## rhombohedral MoS₂, sheet, 1 layer
HSE06@PBE results
remark: doubtful: the step to a band edge, which was taken from another method's bands, may not hold here
IP: 6.13 eV
measured: MoS2 (2H monolayer, P63/mmc): ionisation energy = 6.02 eV (monolayer, UPS)

## TaSe₂ in P6₃/mmc, sheet, 4 layers
optB88-vdW results
cleavage energy E_cl: 0.43 J/m2

## pyrite-type PdSb₂, germanium dopant on an antimony site, 12.5% Ge
r2SCAN+rVV10 results
density of electronic states g(E) within roughly 0.4 eV on either side of the Fermi level: 0.362 states/eV per atom

## TaWSSe₃ in P3m1, neutral selenium-on-tungsten antisite defect, 24-atom cell, from the pure elements
r2SCAN+D3(BJ) results
formation enthalpy: 4.87 eV

## spinel ZnGa₂O₄, neutral vacant gallium site, 28-atom cell
PBE results
theoretical widest DOS gap near the Fermi level E_F: 1.845 eV
theoretical occupied-unoccupied gap: 0.000 eV

## K₂PtF₆ in P3̄m1, rubidium dopant on a potassium site, 1 in 12
LDA results
theoretical widest DOS gap near the Fermi level E_F: 2.286 eV
theoretical occupied-unoccupied gap: 2.286 eV

## Ni₂PAs in C2/m
PBEsol results
lattice parameter a: 11.48 Å
cell length b: 3.490 Å
cell length c: 6.058 Å
mass density: 7.139 g/cm³
mean nearest-neighbour distance: 2.290 Å
lattice parameter β (conventional cell): 121.1 °

## (110) rocksalt LuN surface, 10.1 Å film
PBE results
IP: 3.04 eV

## FeCo₃, (001) film, about 8 Å thick ({111} on the underlying cubic axes)
LDA results
work function Φ: 5.42 eV

## Y₃Pd₄ in R3̄, gold dopant on a palladium site (site 2 of 3), 6.25% Au
revTPSS results
density of electronic states g(E) within roughly 0.4 eV on either side of the Fermi level: 0.538 states/eV per atom

## ThAl₃ in P6₃/mmc, neutral thorium-on-aluminum antisite defect, 24-atom cell, Th-rich
PBEsol results
formation enthalpy: 1.46 eV

## In₄P₃Sb in I4̄2m
MACE-MPA-0 (machine-learned potential) results
elastic stiffness coefficient c44: 33.19 GPa
polycrystalline Poisson's ratio ν (Hill average): 0.322
Vickers hardness predicted by an empirical model: 3.621 GPa
polycrystalline longitudinal sound velocity: 4.329 km s⁻¹
v_t (polycrystal): 2.216 km s⁻¹
Θ_D (elastic): 241.6 K

## K₅Ca₂P₃ in I4/mmm
r2SCAN results
theoretical band gap E_g: 0.95 eV

## KO4I in I41/a, Se substituting for I, 1 in 4
r2SCAN results
net spin magnetic moment per cell: 1 μ_B
highest spin magnetic moment among all atomic sites: 0.214 μ_B

## Ge₇Si in P3m1
PBE results
lattice parameter a: 4.040 Å
cell length c: 13.27 Å

## WMoSe₂Te₂ in Pm, sheet, 1 layer
rev-vdW-DF2 results
theoretical direct band gap: 1.278 eV

## Au₄Ag in R3̄m
EAM (force field) results
compression modulus: 150 GPa

## β-Si₃N₄, oxygen dopant on a nitrogen site (site 1 of 2), 1 in 16
LDA results
remark: doubtful: it includes the strain energy of another functional's geometry
substitution energy E_sub: 1.32 eV

## (112̄0) MgCdZnO₃ surface in P3m1, 6.2 Å film
PBEsol results
E_surf: 1.44 J/m2

## CdGePAs in R3m, (11-20) surface, 6.2 Å film
PBEsol results
work function Φ: 5.10 eV

## (0001) alpha-Ti surface in P6₃/mmc, 4.6 Å film
PBEsol results
mean nearest-neighbour distance: 2.629 Å
vertical distance between the film's topmost and bottommost nuclei: 2.028 Å
smallest interatomic separation: 2.629 Å

## ZrVB₄ in Immm
MACE-MPA-0 (machine-learned potential) results
ΔE_f: -0.77 eV atom⁻¹

## (100) C54 TiGe₂ surface in Fddd, 6.3 Å film
PBE results
mean nearest-neighbour distance: 2.568 Å
vertical distance between the film's topmost and bottommost nuclei: 5.166 Å
smallest interatomic separation: 2.532 Å

## Al4Sb3As in P-43m, Te substituting for Sb, 1 in 12
PET-OMAD-S (machine-learned potential) results
substitution energy E_sub: -0.41 eV